Calculated properties

Calculations on Bi3AsSb4Se6Te6 (Pm) with PBE+D3(BJ) (remark: doubtful: the gap is so narrow that the bands may be inverted) yield a mean electron effective mass of 0.16 electron masses.
Calculations on BaSrZrTiO6 (Pmmm) with optB88-vdW+U yield a mean electron effective mass of 0.63 electron masses.
With rSCAN, we obtain for Se2SiO6 (P21/c) (remark: doubtful) a mean electron effective mass of 1.15 electron masses.
Calculations on CsRbScTlCl6 (F-43m) with rSCAN yield a mean electron effective mass of 1.78 electron masses.
Calculations on a two-dimensional crystal of InTe (indium monotelluride) (P-6m2) (2 monolayers) with DFT-LDA yield a mean electron effective mass of 0.11 electron masses.
Calculations on InS (indium monosulfide) (C2/m) with r2SCAN+D4 yield a mean electron effective mass of 0.35 electron masses. Experiment gives InS (orthorhombic, Pnnm) an electron mass of 0.4 m_e.
Calculations on ScAlSi2O7 (C2) with r2SCAN meta-GGA yield a mean electron effective mass of 2.29 electron masses.
Calculations on a sheet of BiSbSeS2 with DFT (PBE) yield a mean electron effective mass of 0.15 electron masses.
With DFT-LDA, we obtain for 3R-molybdenum diselenide a mean electron effective mass of 0.54 electron masses. As measured, MoSe2 (1H monolayer, P63/mmc) has an electron mass of 0.8 m_e (monolayer, temperature dependence of Shubnikov-de Haas oscillation amplitude).
With r2SCAN+rVV10, we obtain for Al12P10SbAs (Amm2) a mean electron effective mass of 0.30 electron masses.
Calculations on Zn2GeSiN4 (Pc) with DFT-LDA yield a mean electron effective mass of 0.25 electron masses.
Calculations on a two-dimensional crystal of Ge2CO2 (I-4m2) (5 monolayers) with SCAN yield a mean electron effective mass of 0.29 electron masses.
With rev-vdW-DF2, we obtain for Se2S (C2) a mean electron effective mass of 0.19 electron masses.
Calculations on Ga2TeS (R3m) with rev-vdW-DF2 yield a mean electron effective mass of 0.19 electron masses.
With RPBE+D3, we obtain for Sr2Ca2SnGe (Pmn21) a mean electron effective mass of 0.21 electron masses.
With DFT-LDA, we obtain for HfSn2GeO8 (P-1) a mean electron effective mass of 0.29 electron masses.
With DFT (PBEsol), we obtain for TiGeSi2N4O2 (P1) (remark: doubtful) a mean electron effective mass of 1.42 electron masses.
With DFT-LDA, we obtain for a sheet of CuI (P3m1) (2 layers) a mean electron effective mass of 0.27 electron masses.
Calculations on MgCdTi2O6 (R3) with PBE+U (remark: doubtful) yield a mean electron effective mass of 2.25 electron masses.
Calculations on a two-dimensional crystal of MnBi2Te4 (R-3m) (1L nanosheet) with PBE+D3(BJ) yield a mean electron effective mass of 0.71 electron masses.
With optB86b-vdW, we obtain for a two-dimensional crystal of Sn4TeS3Se4 (P3m1) (1L nanosheet) a mean electron effective mass of 0.32 electron masses.
Calculations on MgCdZn2O4 (Pm) with r2SCAN meta-GGA yield a mean electron effective mass of 0.22 electron masses.
With PW91, we obtain for CuAg3Br4 (P-43m) a mean electron effective mass of 0.17 electron masses.
Calculations on MgCdZn2S4 (P3m1) with DFT (PBE) yield a mean electron effective mass of 0.19 electron masses.
Calculations on Sr2HfTiO6 (I4/m) with PBE+U yield a mean electron effective mass of 0.78 electron masses.
With DFT (PBE), we obtain for Al5P2As3 (Cm) (remark: doubtful) a mean electron effective mass of 0.35 electron masses.
With r2SCAN meta-GGA, we obtain for Sn3SiS8 (C2) a mean electron effective mass of 0.48 electron masses.
With DFT-LDA, we obtain for Ag8SO3 (F-43m) a mean electron effective mass of 0.46 electron masses.
With PBE+D3(BJ), we obtain for BiSbSeTe2 (Pm) (remark: doubtful: the gap is so narrow that the bands may be inverted) a mean electron effective mass of 0.14 electron masses.
With DFT (PBE), we obtain for tetragonal sodium thiophosphate a mean electron effective mass of 0.65 electron masses.
Calculations on Cd6S3Te2Se (P31m) with DFT (PBE) yield a mean electron effective mass of 0.07 electron masses.
Calculations on a two-dimensional crystal of BiSbTe3 (P2/m) (2 monolayers) with PBEsol+D3(BJ) yield a mean electron effective mass of 0.09 electron masses.